Crystal  Space group  Case  lab value  Theory  Result
B20 CoSi  P213  Ge substituting for Si, 1 in 16  -  DFT (PBE)  unit cell dimension a 4.443 Å; average distance from the impurity site to the 13 nearest atoms 2.578 Å; relative change in mean atomic volume 0.885 %
layered hexagonal AlN  P63/mmc  Ga substituting for Al, 1 in 16  -  DFT (PBEsol)  unit cell dimension a 3.302 Å; lattice constant c 4.173 Å; average distance from the impurity site to the 5 nearest atoms 2.018 Å; relative change in mean atomic volume 0.861 %
HfTiSi4  Pm  -  -  DFT (PBEsol)  unit cell dimension a 3.583 Å; lattice constant b 3.594 Å; mass density 6.279 g/cm^3; average nearest-neighbour interatomic distance 2.519 Å; average nearest-neighbor distance around Hf (CN = 10) 2.756 Å
ZrSiS (zirconium silicon sulfide)  P4/nmm  O atom occupying a S lattice site, 1/8 substitution  -  DFT (r2SCAN)  unit cell dimension a 3.506 Å; lattice constant c 8.161 Å; average distance from the impurity site to the 5 nearest atoms 2.572 Å; relative change in mean atomic volume -2.267 %
defect chalcopyrite CdGa2S4  I-4  -  a = 5.576, c = 10.074 Å (diffraction)  DFT (PBE)  unit cell dimension a 5.642 Å; lattice constant c 10.43 Å
ordered In0.5Al0.5P  R3m  Te atom occupying a P lattice site (site 5 of 8), 3.12% Te doping  -  DFT (PBE)  unit cell dimension a 4.072 Å; lattice constant c 79.66 Å; average distance from the impurity site to the 4 nearest atoms 2.709 Å; relative change in mean atomic volume 1.227 %
Fe4CoPt2Ni  Amm2  Ga substituting for Pt (site 1 of 2), 12.5% Ga  -  DFT (PBEsol)  unit cell dimension a 4.176 Å; lattice constant b 5.139 Å; lattice constant c 8.951 Å; average distance from the impurity site to the 12 nearest atoms 2.566 Å; relative change in mean atomic volume -0.901 %
L10 NiFe  P4/mmm  Pt atom occupying a Ni lattice site, doped with 12.5% platinum and biaxially strained by +0.75% in the (001) plane  -  DFT (PBEsol)  unit cell dimension a 2.502 Å; lattice constant c 3.563 Å; average distance from the impurity site to the 12 nearest atoms 2.548 Å; relative change in mean atomic volume 2.269 %
IrCu5Al6  Pmmm  -  -  DFT (PBEsol)  unit cell dimension a 2.962 Å; lattice constant b 6.016 Å; lattice constant c 8.730 Å
Hf3GeO8  C2/m  -  -  DFT (PBE)  unit cell dimension a 9.511 Å; lattice constant b 6.351 Å; lattice constant c 4.803 Å; mass density 8.426 g/cm^3; average nearest-neighbour interatomic distance 2.000 Å; conventional unit cell angle β 90.17 deg
NaNO2  Imm2  -  a = 3.642, b = 5.375, c = 5.653 Å (diffraction, on the paper's own axes), density = 2.17 g/cm³ (orthorhombic, 273 K)  DFT (PBEsol)  unit cell dimension a 3.547 Å; lattice constant b 5.418 Å; lattice constant c 5.520 Å; mass density 2.160 g/cm^3; average nearest-neighbour interatomic distance 1.566 Å; average nearest-neighbor distance around N (CN = 2) 1.267 Å
C54 titanium disilicide  -  -  a = 4.8, b = 8.27, c = 8.55 Å (quoted from Rosenkranz and Frommeyer, on the paper's own axes)  DFT (PBE)  unit cell dimension a 4.805 Å; lattice constant b 8.263 Å; lattice constant c 8.565 Å
ThRhAl  P-62m  -  a = 7.183, c = 4.12 Å  DFT (r2SCAN)  unit cell dimension a 7.162 Å; lattice constant c 4.159 Å; mass density 9.759 g/cm^3; average nearest-neighbour interatomic distance 2.801 Å; minimum interatomic distance 2.639 Å
PtPdSe4  P21/c  Au atom occupying a Pd lattice site, 1/4 substitution  -  rev-vdW-DF2  unit cell dimension a 5.815 Å; lattice constant b 5.946 Å; average distance from the impurity site to the 4 nearest atoms 2.596 Å; relative change in mean atomic volume 0.694 %
MgZnO2  P3m1  N substituting for O (next to 3 Mg and 1 Zn), 1 in 16  -  DFT (PBE)  unit cell dimension a 3.296 Å; lattice constant c 10.51 Å; average distance from the impurity site to the 4 nearest atoms 2.014 Å; relative change in mean atomic volume 0.661 %
MgZn2S3  P3m1  Se substituting for S (site 5 of 6), 1 in 24  -  DFT (PBEsol)  unit cell dimension a 3.855 Å; lattice constant c 19.02 Å; average distance from the impurity site to the 4 nearest atoms 2.464 Å; relative change in mean atomic volume 0.617 %